Calculated properties

[DFT (LDA)] SbSe2 [C2, No. 5] (remark: doubtful): average electron effective mass = 0.25 m_0
[BEEF-vdW] ordered Si1.5Sn0.5C [P3m1, No. 156]: computed E_g = 0.00 eV
[BLYP] Na2SiSe3 [Cmc2_1, No. 36]: reciprocal of the direction-averaged inverse hole effective mass = 1.064 m_0
[DFT-HSE06] MnFe2PdPt2 [P4mm, No. 99] (remark: not the ground state; doubtful: the cell isn't fully relaxed): DOS near E_F (about ±0.2 eV) = 0.326 states/eV per atom, spin polarization near E_F = -45.05 %, largest single-site spin moment (m_max) = 4.428 μB
[r²SCAN+D3(BJ)] C2H7ClN4O4S [P-1]: V/N = 10.3 Å3/atom [experiment: volume 11.04 Å³/atom (295 K, diffraction)]
[DFT-r2SCAN] ordered Hf0.25Zr0.75CoNiIn [P-43m, No. 215]: computed E_g = 0.00 eV
[DFT-r2SCAN] Rh8Cu [I4/mmm], at 4 GPa: DOS near E_F (about ±0.2 eV) = 1.607 states/eV per atom
[r²SCAN+D3(BJ)] C2N2O6S2 [C2/c], at 3 GPa (remark: without LO-TO splitting): ω_max(Γ) = 1731 cm^-1
[DFT-PBEsol] AmBr3 [P63/m] (remark: without LO-TO splitting): ω_max(Γ) = 148 cm^-1
[DFT-HSE06] ordered Si0.75Ge0.25C [Amm2, No. 38], P = 6 GPa: longest C bond length in the first coordination shell = 1.973 angstrom, volume change = -2.712 %
[DFT-r2SCAN] RhC6N6H3 [P-31m], -2.4% biaxial strain in the (0001) plane: total energy per atom referenced to zero strain = 0.856 meV atom⁻¹, mean biaxial stress (tension positive) = -0.432 GPa
[AM05] HfV3 [P4/nmm, No. 129]: V/N = 15.1 Å3/atom
[PET-MAD-S 1.6+D3(BJ) (machine-learned potential)] Ba2Sr2Se3Te [I4/mmm], at 6 GPa: V/N = 31.1 Å3/atom
[r²SCAN+rVV10] HfSTe [R-3m, No. 166], P = 2 GPa: V/N = 25.3 Å3/atom
[mBJ] AgGaO2 [Pna2_1, No. 33]: computed E_g = 1.85 eV [experiment: band gap 2.18 eV (β, cristobalite structure)]
[DFT (LDA)] HfSn2S5Se [Cm, No. 8] (remark: doubtful): reciprocal of the direction-averaged inverse hole effective mass = 0.355 m_0